Simulation summary

With HISS+SOC, we obtain for stannite ZnCu2SiTe4 a volume of 27 Å³ per atom.
With PET-OMat-S+D3(BJ) (machine-learned potential), we obtain for C6N4 (tetracyanoethylene) (space group P21/c) (at 1 GPa) a volume of 14 Å³ per atom.
With SevenNet-l3i5 (machine-learned potential), we obtain for Al3CuTa4 (space group P3m1) an elastic constant C44 of 31.09 GPa and a Poisson's ratio (Hill average) of 0.450.
Calculations on cubic strontium fluoride with GGA-PBEsol yield a volume of 16 Å³ per atom. As measured, it has a volume of 16.26 Å³/atom (diffraction).